DFT results

ZnNi3La3 (Cmcm, #63) was studied in r2SCAN, where its shear modulus equals 7.3 GPa, its Young's modulus equals 21.3 GPa, its Poisson ratio equals 0.45, its density equals 7.43 g/cm³, its hydrostatic bulk modulus equals 69.8 GPa and its universal anisotropy index equals 18.

Within r2SCAN, AuPdCa2N (P4/mmm, #123) is found to have a shear modulus of 41.1 GPa, a Young's modulus of 105 GPa, a Poisson ratio of 0.28, a density of 6.93 g/cm³, a hydrostatic bulk modulus of 77.5 GPa and a universal anisotropy index of 0.63.

PrPdSb2 (P4/nmm) was studied in r2SCAN+rVV10, where its shear modulus equals 33.5 GPa, its Young's modulus equals 87.3 GPa, its Poisson ratio equals 0.30, its density equals 8.19 g/cm³, its hydrostatic bulk modulus equals 74.4 GPa and its universal anisotropy index equals 0.04.

Within r2SCAN, InTi2Zr2 (I4/mmm, #139) is found to have a shear modulus of 44.3 GPa, a Young's modulus of 116 GPa, a Poisson ratio of 0.31, a density of 6.37 g/cm³, a hydrostatic bulk modulus of 102 GPa and a universal anisotropy index of 0.94.

Within r2SCAN, Mg5Ti (Pmma) is found to have a shear modulus of 26.4 GPa, a Young's modulus of 66.6 GPa, a Poisson ratio of 0.26, a density of 2.20 g/cm³, a hydrostatic bulk modulus of 46.4 GPa and a universal anisotropy index of 6.6.

Cu2Rb2Si8O19 (P21/m, #11) was studied in r2SCAN, where its shear modulus equals 27.8 GPa, its Young's modulus equals 65.5 GPa, its Poisson ratio equals 0.18, its density equals 2.90 g/cm³, its hydrostatic bulk modulus equals 32.8 GPa and its universal anisotropy index equals 1.4.

EuGe3 (P63/mmc, #194) was studied in r2SCAN, where its shear modulus equals 24.6 GPa, its Young's modulus equals 63.4 GPa, its Poisson ratio equals 0.29, its density equals 7.06 g/cm³, its hydrostatic bulk modulus equals 49.7 GPa and its universal anisotropy index equals 0.81.

V2SiC (P63/mmc) was studied in r2SCAN, where its shear modulus equals 132 GPa, its Young's modulus equals 330 GPa, its Poisson ratio equals 0.25, its density equals 5.27 g/cm³, its hydrostatic bulk modulus equals 219 GPa and its universal anisotropy index equals 0.74.

Ga3IrScY2Ge2 (Amm2, #38) was studied in r2SCAN, where its shear modulus equals 67.3 GPa, its Young's modulus equals 166 GPa, its Poisson ratio equals 0.23, its density equals 7.53 g/cm³, its hydrostatic bulk modulus equals 102 GPa and its universal anisotropy index equals 0.34.

In experiments on Cr2Se3 (M (monoclinic, I2/m), C2/m), the density is 5.8 g/cm³. Within r2SCAN, Cr2Se3 (P-31c, #163) is found to have a shear modulus of 42.2 GPa, a Young's modulus of 103 GPa, a Poisson ratio of 0.22, a density of 5.53 g/cm³, a hydrostatic bulk modulus of 61.7 GPa and a universal anisotropy index of 0.11.

Cu4RhLa (Cmmm, #65) was studied in r2SCAN, where its shear modulus equals 51.8 GPa, its Young's modulus equals 137 GPa, its Poisson ratio equals 0.32, its density equals 8.79 g/cm³, its hydrostatic bulk modulus equals 128 GPa and its universal anisotropy index equals 0.24.

Within r2SCAN, Ga2CaBaSi2 (P63/mmc, #194) is found to have a shear modulus of 43.4 GPa, a Young's modulus of 104 GPa, a Poisson ratio of 0.20, a density of 4.31 g/cm³, a hydrostatic bulk modulus of 55.0 GPa and a universal anisotropy index of 0.27.

ErFeC2 (Amm2) was studied in r2SCAN, where its shear modulus equals 97.0 GPa, its Young's modulus equals 243 GPa, its Poisson ratio equals 0.25, its density equals 8.59 g/cm³, its hydrostatic bulk modulus equals 153 GPa and its universal anisotropy index equals 0.53.

ZrWAl (Imma) was studied in r2SCAN, where its shear modulus equals 88.0 GPa, its Young's modulus equals 224 GPa, its Poisson ratio equals 0.28, its density equals 9.31 g/cm³, its hydrostatic bulk modulus equals 167 GPa and its universal anisotropy index equals 0.16.

Mg4CaSi2 (P42/mnm, #136) was studied in r2SCAN, where its shear modulus equals 35.5 GPa, its Young's modulus equals 86.9 GPa, its Poisson ratio equals 0.23, its density equals 2.12 g/cm³, its hydrostatic bulk modulus equals 52.5 GPa and its universal anisotropy index equals 0.09.

Within r2SCAN, CuAg2BaF8 (I-4, #82) is found to have a shear modulus of 12.0 GPa, a Young's modulus of 33.9 GPa, a Poisson ratio of 0.41, a density of 5.64 g/cm³, a hydrostatic bulk modulus of 59.9 GPa and a universal anisotropy index of 4.1.

Within r2SCAN, Pd3RhBa8 (C222, #21) is found to have a shear modulus of 7.8 GPa, a Young's modulus of 19.9 GPa, a Poisson ratio of 0.28, a density of 4.66 g/cm³, a hydrostatic bulk modulus of 14.7 GPa and a universal anisotropy index of 0.12.

Within r2SCAN+U+rVV10, TiHfI6 (C2/m, #12) is found to have a shear modulus of 8.1 GPa, a Young's modulus of 20.0 GPa, a Poisson ratio of 0.23, a density of 5.38 g/cm³, a hydrostatic bulk modulus of 12.0 GPa and a universal anisotropy index of 1.3.

Within r2SCAN, TiNaCsO3 (Cmcm, #63) is found to have a shear modulus of 27.9 GPa, a Young's modulus of 72.7 GPa, a Poisson ratio of 0.30, a density of 4.41 g/cm³, a hydrostatic bulk modulus of 55.2 GPa and a universal anisotropy index of 3.4.

Measurements on CeSrO3 (Pnma) find a density of 5.81 g/cm³ (orthorhombic perovskite, 298 K, theoretical density from lattice parameters, X-ray diffraction) and a bulk modulus of 110.1 GPa (orthorhombic perovskite (Pbnm), powder, equation of state). CeSrO3 (Pnma, #62) was studied in r2SCAN, where its shear modulus equals 54.4 GPa, its Young's modulus equals 142 GPa, its Poisson ratio equals 0.31, its density equals 5.74 g/cm³, its hydrostatic bulk modulus equals 123 GPa and its universal anisotropy index equals 0.04.

CuAsF5 (C2/c, #15) was studied in r2SCAN+rVV10, where its shear modulus equals 14.5 GPa, its Young's modulus equals 37.2 GPa, its Poisson ratio equals 0.28, its density equals 4.25 g/cm³, its hydrostatic bulk modulus equals 25.0 GPa and its universal anisotropy index equals 4.4.

Within r2SCAN+U, CrScZnO4 (Imma, #74) is found to have a shear modulus of 78.0 GPa, a Young's modulus of 204 GPa, a Poisson ratio of 0.31, a density of 4.86 g/cm³, a hydrostatic bulk modulus of 177 GPa and a universal anisotropy index of 0.23.

BiCoSc3 (P21/m, #11) was studied in r2SCAN, where its shear modulus equals 29.6 GPa, its Young's modulus equals 77.1 GPa, its Poisson ratio equals 0.30, its density equals 6.15 g/cm³, its hydrostatic bulk modulus equals 64.0 GPa and its universal anisotropy index equals 0.93.

Sn2CuMgAs4 (I-4, #82) was studied in r2SCAN+rVV10, where its shear modulus equals 18.1 GPa, its Young's modulus equals 49.6 GPa, its Poisson ratio equals 0.37, its density equals 5.10 g/cm³, its hydrostatic bulk modulus equals 61.5 GPa and its universal anisotropy index equals 0.78.

Measurements on Pd2La2O5 (P42/m) find a density of 7.555 g/cm³ (powder, X-ray). Within r2SCAN, Pd2La2O5 (P42/m, #84) is found to have a shear modulus of 56.9 GPa, a Young's modulus of 151 GPa, a Poisson ratio of 0.33, a density of 7.48 g/cm³, a hydrostatic bulk modulus of 143 GPa and a universal anisotropy index of 0.51.

Within r2SCAN, Na4(SeO4)2·3H2O (Fdd2, #43) is found to have a shear modulus of 18.7 GPa, a Young's modulus of 47.4 GPa, a Poisson ratio of 0.27, a density of 2.81 g/cm³, a hydrostatic bulk modulus of 33.3 GPa and a universal anisotropy index of 0.31.

RhAsP (P21, #4) was studied in r2SCAN, where its shear modulus equals 104 GPa, its Young's modulus equals 257 GPa, its Poisson ratio equals 0.24, its density equals 7.11 g/cm³, its hydrostatic bulk modulus equals 161 GPa and its universal anisotropy index equals 0.56.

W2ZnMgN4 (P-3m1, #164) was studied in r2SCAN, where its shear modulus equals 155 GPa, its Young's modulus equals 393 GPa, its Poisson ratio equals 0.27, its density equals 10.9 g/cm³, its hydrostatic bulk modulus equals 283 GPa and its universal anisotropy index equals 0.97.

RhNiScSi2 (I-4m2, #119) was studied in r2SCAN, where its shear modulus equals 76.1 GPa, its Young's modulus equals 198 GPa, its Poisson ratio equals 0.30, its density equals 6.00 g/cm³, its hydrostatic bulk modulus equals 163 GPa and its universal anisotropy index equals 0.11.

Experimentally, Ca5(PO4)3Br (P63/m) has a density of 3.376 g/cm³ (apatite, X-ray density, from lattice parameters). Within r2SCAN, Ca5(PO4)3Br (P63/m) is found to have a shear modulus of 43.0 GPa, a Young's modulus of 109 GPa, a Poisson ratio of 0.27, a density of 3.37 g/cm³, a hydrostatic bulk modulus of 74.9 GPa and a universal anisotropy index of 0.18.

Within r2SCAN, Ru2PrB2 (Fddd, #70) is found to have a shear modulus of 60.0 GPa, a Young's modulus of 162 GPa, a Poisson ratio of 0.35, a density of 8.11 g/cm³, a hydrostatic bulk modulus of 182 GPa and a universal anisotropy index of 0.64.

Fe2HfThH6 (R-3m, #166) was studied in r2SCAN, where its shear modulus equals 84.9 GPa, its Young's modulus equals 213 GPa, its Poisson ratio equals 0.26, its density equals 9.66 g/cm³, its hydrostatic bulk modulus equals 144 GPa and its universal anisotropy index equals 0.15.